When monoclinic AlAs5Ga2In2 [No. 8] is calculated with GFN1-xTB (tight binding) (remark: doubtful: the cell isn't fully relaxed), the volume per atom is 24.0 Å^3/atom.

We ran PET-MAD-S 1.6 (machine-learned potential) on orthorhombic nickel monosilicide [No. 62] and found that its volume per atom is 11.9 Å^3/atom. Measurements on it find a volume of 12.09 Å³/atom (diffraction).

When Mg3Zn5O8 [Cm] (-2.25% biaxial strain in the (100) plane) is calculated with DFT (PBEsol), the volume per atom is 11.6 Å^3/atom.

When K6Si2O7 [P21/c] is calculated with r2SCAN meta-GGA, the volume per atom is 17.0 Å^3/atom. As measured, it has a volume of 17.05 Å³/atom (diffraction).